First-principles data

A neutral Pt vacancy (4-fold site) in Y2Pt3AgGe4 in P-4m2 (30-atom cell) was studied in DFT (r2SCAN), where its density of states within about 0.4 eV of the Fermi energy equals 0.376 states/eV per atom.

A S_Cl center in Sr2CuO2Cl in R-3m (1 of 4 replaced) was studied in DFT (PBEsol), where its computed maximum bandgap in the neighbourhood of the Fermi energy equals 2.632 eV and its computed occupied-unoccupied gap equals 0.000 eV.

The (100) surface plane of CeAu4Zn2 in I4/mmm (film thickness 10.4 Å) was studied in DFT (r2SCAN), where its net magnetic moment μ equals 0.15 μ_B/atom.

A neutral Co vacancy (6-fold site) in Hf4Co7Ge3Si3 in R3m (34-atom cell) was studied in DFT (r2SCAN), where its average outward displacement of the defect's nearest neighbors equals 0.024 angstrom and its greatest distance moved by any host atom equals 0.048 angstrom.

A Se_S^{0} center (site 4 of 6) in Ti2Sn3S6Se4 in P3m1 (45-atom supercell, referenced to the pure elements) was studied in DFT (LDA) (remark: doubtful: it includes the strain energy of another functional's geometry), where its energy of formation equals 0.29 eV.

The (100) surface plane of SrZn2Al2 in I4/mmm (film thickness 6.3 Å) was studied in DFT (PBEsol) (remark: doubtful), where its density of states within about 0.2 eV of the Fermi energy equals 0.644 states/eV per atom.

A V_Hg^{0} center (site 1 of 3) in CdHg3ZnSe5 in Imm2 (30-atom supercell, referenced to the pure elements) was studied in hybrid DFT (HSE06) (remark: doubtful: it includes the strain energy of another functional's geometry), where its energy of formation equals 3.09 eV.

IrPt3 in Pm-3m was studied in r2SCAN+D3(BJ), where its density of states within about 0.2 eV of the Fermi energy equals 1.373 states/eV per atom and its average Fermi velocity equals 4.031 10⁵ m/s.

Within hybrid DFT (HSE06), Si4CSn2Ge in P-4m2 is found to have a density of states within about 0.4 eV of the Fermi energy of 0.145 states/eV per atom.

The (11-20) surface plane of CaCoNi2Ga4 in R-3m (film thickness 8.0 Å) was studied in DFT (PBEsol), where its density of states within about 0.2 eV of the Fermi energy equals 0.591 states/eV per atom.

The (010) surface plane of AgGaTe2 (silver gallium ditelluride) in P21/c (film thickness 8.2 Å) was studied in HISS, where its computed E_gap equals 2.24 eV. In experiments on bulk AgGaTe2 (I-42d), the band gap is 1.36 eV.

Within DFT (PBEsol), Mn3Au4 in I4/mmm (remark: not the ground state) is found to have a net magnetic moment μ of 1.61 μ_B/atom.

Within hybrid DFT (HSE06), the (100) surface plane of Co2NiAg in I4/mmm (film thickness 3.6 Å) is found to have a net magnetic moment μ of 1.25 μ_B/atom.

Within DFT (PBEsol), the (110) surface plane of CaLa3Pt2 in Pmc21 (film thickness 8.6 Å) is found to have a density of states within about 0.2 eV of the Fermi energy of 1.064 states/eV per atom.

Within LAK, B2 RhIn is found to have a density of states within about 0.4 eV of the Fermi energy of 0.495 states/eV per atom.

A neutral Sn-on-Ge antisite in In2SnGeTe4 in P2/m (32-atom cell) was studied in DFT (r2SCAN), where its density of states within about 0.4 eV of the Fermi energy equals 0.387 states/eV per atom.

A Te_Sb center (site 2 of 3) in SbS in P-3m1 (1 of 18 replaced) was studied in r2SCAN+D3(BJ) (remark: doubtful: the cells may differ in a second way, such as a distortion that only some of them made, so their differences needn't come from the stated change), where its unit-cell edge length a equals 4.004 angstrom, its lattice parameter c equals 22.61 angstrom and its relative variation of the volume per atom equals 2.320 %.

Li4Sr2AsPH2 in Amm2 was studied in TM, where its hole effective mass m_h* harmonically averaged over directions equals 0.410 m_0.

A Si_O center (next to 1 Sn) in Ruddlesden-Popper dibarium stannate (1 of 20 replaced) was studied in DFT (PBEsol), where its total spin magnetic moment of the cell equals 2 μB and its largest atomic spin magnetic moment equals 0.716 μB.

A Co_Au center in A15 V3Au in Pm-3n (1 of 8 replaced) was studied in rev-vdW-DF2, where its density of states within about 0.4 eV of the Fermi energy equals 1.405 states/eV per atom.

Within rev-vdW-DF2, a sheet of Hf2ZrNbS8 in Pm (1 layer) is found to have a density of states within about 0.2 eV of the Fermi energy of 0.353 states/eV per atom.

Within DFT (r2SCAN), a (110) film of ordered Zr0.5Ti0.5O2 (~7 Å slab cut parallel to {100} of the tetragonal parent structure, with S occupying the outermost O sites) is found to have a VBM depth below vacuum of 7.17 eV.

Li4Zn2SiGeS8 in C2 was studied in SevenNet-l3i5 (machine-learned potential), where its Voigt–Reuss–Hill shear modulus equals 19.37 GPa, its VRH-averaged elastic modulus E equals 50.36 GPa, its highest zone-center phonon frequency of the computed cell equals 485.2 cm⁻¹, its mixing enthalpy with respect to I-4 Li2ZnSiS4 and I-4 Li2ZnGeS4 equals 0.630 meV/atom, its ν_H equals 0.300 and its longitudinal sound speed in the polycrystalline material equals 5.052 km s⁻¹.

Within DFT (r2SCAN), Cu2In2Se3S in C2 is found to have an average distance d_avg from Se to the 4 nearest atoms of 2.525 angstrom and an average distance d_avg from S to the 4 nearest atoms of 2.396 angstrom.